First-principles data

At the DFT (PBEsol) level, tetragonal Ba₂PbTiO₆ [P4/mmm] (remark: doubtful) shows a D(E) averaged from about 0.2 eV below to about 0.2 eV above EF of 0.039 states/eV per atom.

According to DFT (PBEsol), tetragonal GaGeSbSe₄ [I4̄m2] has a D(E) averaged from about 0.2 eV below to about 0.2 eV above EF of 0.298 states/eV per atom.

At the WC level, hcp titanium ((0001)-plane biaxial strain: +1.6%) shows a D(E) averaged from about 0.2 eV below to about 0.2 eV above EF of 1.076 states/eV per atom and an average vF of 2.712 10⁵ m/s.

At the r2SCAN meta-GGA level, tetragonal HfNbCr₂Mo₄ [P4/mmm] (+1% axial strain in the [001] direction) (remark: doubtful: the average over energy may be far from the value at the Fermi level itself, and can even change the other way) shows a D(E) averaged from about 0.2 eV below to about 0.2 eV above EF of 0.700 states/eV per atom.

According to LAK, L10 NiFe has a D(E) averaged from about 0.2 eV below to about 0.2 eV above EF of 0.606 states/eV per atom, an average vF of 5.060 10⁵ m/s, a spin polarization around the Fermi energy of -57.88 % and a max. atomic spin moment ms of 3.024 μB. Experiment gives Fe0.5Ni0.5 (alloy, Fm-3m) an ordered moment of 2.6 μB (for Fe, neutron diffraction and magnetometry).

According to DFT-LDA, HfZrTiN3 [P3m1] has a D(E) averaged from about 0.2 eV below to about 0.2 eV above EF of 0.353 states/eV per atom.

At the DFT (PBE) level, CrTaS4 [P-6m2] (+3% biaxial strain in the (0001) plane) shows a D(E) averaged from about 0.2 eV below to about 0.2 eV above EF of 0.514 states/eV per atom.

At the DFT-LDA level, HfZr2Se6 [Immm] (remark: doubtful) shows a D(E) averaged from about 0.2 eV below to about 0.2 eV above EF of 0.390 states/eV per atom.

At the DFT (PBE) level, hexagonal YNiAl [P6̄2m] shows a D(E) averaged from about 0.2 eV below to about 0.2 eV above EF of 0.768 states/eV per atom.

At the DFT-LDA level, orthorhombic Zr₂TiVSi₄ [Pmm2] (12 GPa) shows a D(E) averaged from about 0.2 eV below to about 0.2 eV above EF of 0.502 states/eV per atom.

According to r2SCAN meta-GGA, an atomically thin sheet of niobium diselenide (biaxial strain ε∥ = -2.4%) has a D(E) averaged from about 0.2 eV below to about 0.2 eV above EF of 0.847 states/eV per atom, an energy relative to the unstrained structure of 18.03 meV/atom and an average in-plane stress σ2D (+ tensile, − compressive) of -3.441 N/m.

At the DFT (PBEsol) level, monoclinic PtPdGe₂ [P2₁/m] (+3% [010] uniaxial strain, lateral dimensions fixed) shows a D(E) averaged from about 0.2 eV below to about 0.2 eV above EF of 0.271 states/eV per atom, an energy relative to the unstrained structure of 8.086 meV/atom and a stress along the uniaxial loading direction (positive for tension) of 5.515 GPa.

At the DFT (PBE) level, monoclinic TaNb₅ [P2/m] shows a D(E) averaged from about 0.2 eV below to about 0.2 eV above EF of 1.400 states/eV per atom.

According to RPBE, tetragonal LaFePtSi₂ [I4̄m2] has a D(E) averaged from about 0.2 eV below to about 0.2 eV above EF of 0.605 states/eV per atom.

According to DFT-LDA, tetragonal antimony trioxide [P4₂/mcm] (remark: doubtful) has a D(E) averaged from about 0.2 eV below to about 0.2 eV above EF of 0.127 states/eV per atom.

According to DFT-LDA, tetragonal BaPbNb₂O₆ [P4/mmm] (10 GPa) has a D(E) averaged from about 0.2 eV below to about 0.2 eV above EF of 0.287 states/eV per atom.

At the DFT (PBEsol) level, cubic europium titanate [Pm3̄m] ((001) in-plane biaxial strain of +1.5%, no out-of-plane cell relaxation) (remark: doubtful) shows a D(E) averaged from about 0.2 eV below to about 0.2 eV above EF of 0.780 states/eV per atom and a spin polarization around the Fermi energy of 74.03 %.

At the PW91 level, TiHfC2 [P4/mmm] shows a D(E) averaged from about 0.2 eV below to about 0.2 eV above EF of 0.146 states/eV per atom.

At the r2SCAN+rVV10 level, orthorhombic PbCdSSe [Amm2] shows a D(E) averaged from about 0.2 eV below to about 0.2 eV above EF of 0.079 states/eV per atom.

According to DFT (PBE), TiCo2Al [P4/mmm] (+2% biaxial strain in the (110) plane) has a D(E) averaged from about 0.2 eV below to about 0.2 eV above EF of 0.550 states/eV per atom, an average vF of 2.934 10⁵ m/s, a spin polarization around the Fermi energy of 52.16 %, a max. atomic spin moment ms of 0.584 μB, an energy relative to the unstrained structure of 8.672 meV/atom and a mean biaxial stress (tension positive) of 5.691 GPa. When unstrained TiCo2Al (Fm-3m) is measured, the ordered moment is 0.35 μB (for Co).

At the vdW-DF-C09 level, 1T-niobium ditelluride [P3̄m1] ((0001)-plane biaxial strain: +1.5%) shows a D(E) averaged from about 0.2 eV below to about 0.2 eV above EF of 0.695 states/eV per atom, an average vF of 4.169 10⁵ m/s and a mean biaxial stress (tension positive) of 1.598 GPa.

At the r2SCAN meta-GGA level, orthorhombic VGeSi [Fdd2] (+0.75% axial strain in the [100] direction) shows a D(E) averaged from about 0.2 eV below to about 0.2 eV above EF of 0.538 states/eV per atom, an energy relative to the unstrained structure of 0.707 meV/atom and a stress along the uniaxial loading direction (positive for tension) of 2.261 GPa.

At the r2SCAN meta-GGA level, hexagonal Ta₂NbWC₄ [P6̄m2] ((0001)-plane biaxial strain: -2%) shows a D(E) averaged from about 0.2 eV below to about 0.2 eV above EF of 0.605 states/eV per atom, an energy relative to the unstrained structure of 20.77 meV/atom and a mean biaxial stress (tension positive) of -15.12 GPa.

At the AM05 level, NaGaOTe [R3m] (at 2 GPa) shows a D(E) averaged from about 0.2 eV below to about 0.2 eV above EF of 0.578 states/eV per atom.

At the DFT-LDA level, cubic trizinc diantimonide [Pn3̄m] (remark: doubtful) shows a D(E) averaged from about 0.2 eV below to about 0.2 eV above EF of 0.271 states/eV per atom.

According to rev-vdW-DF2, orthorhombic ordered Zr₀.₅Hf₀.₅VSi₂ [Pmm2] (4 GPa) has a D(E) averaged from about 0.2 eV below to about 0.2 eV above EF of 0.483 states/eV per atom.

According to MS2, tetragonal Hf₄TaC₅ [I4/mmm] has a D(E) averaged from about 0.2 eV below to about 0.2 eV above EF of 0.175 states/eV per atom.

According to DFT (PBEsol), Si2CSn [Pmm2] (at 2.5 GPa) has a D(E) averaged from about 0.2 eV below to about 0.2 eV above EF of 0.244 states/eV per atom and an average vF of 8.504 10⁵ m/s.

According to LAK, orthorhombic ordered In₀.₅Ga₀.₅ [Aem2] (+1.2% axial strain in the [001] direction) has a D(E) averaged from about 0.2 eV below to about 0.2 eV above EF of 0.192 states/eV per atom.

According to LAK, tetragonal Sr₂RuSnO₆ [P4/mmm] has a D(E) averaged from about 0.2 eV below to about 0.2 eV above EF of 0.125 states/eV per atom, a spin polarization around the Fermi energy of -96.13 % and a max. atomic spin moment ms of 1.436 μB.

According to RPBE, rhombohedral Hg₂AsI [R3m] (remark: doubtful: it relaxed to a cell whose proportions differ from the given one's by over 8%) has a D(E) averaged from about 0.2 eV below to about 0.2 eV above EF of 0.048 states/eV per atom.

At the SCAN level, BiNbSe4 [Cm] shows a D(E) averaged from about 0.2 eV below to about 0.2 eV above EF of 0.207 states/eV per atom.